Calculated properties

## ordered ZnS$_{0.5}$Te$_{0.5}$ (P3m1), under 2 GPa
LDA results
calculated band gap: 0.4 eV
expt.: ZnS0.5Te0.5 (alloy) at ambient pressure: band gap = 2.36 eV

## bcc V, uniaxial strain ∥ [001]: +1.5%, transverse dimensions constant
PBE results
calculated band gap: 0.0 eV
expt.: unstrained V (Im-3m): band gap = 0 eV (a metal, no gap)

## O3-NaRhO2 (R-3m)
HSE06@PBE results
calculated band gap: 3.1 eV
expt.: band gap = 1.8 eV (298 K, UV-vis diffuse reflectance)

## hcp Lu, under 1.5 GPa
PBEsol results
calculated band gap: 0.0 eV
expt.: Lu (P63/mmc) at ambient pressure: band gap = 0 eV (a metal, no gap)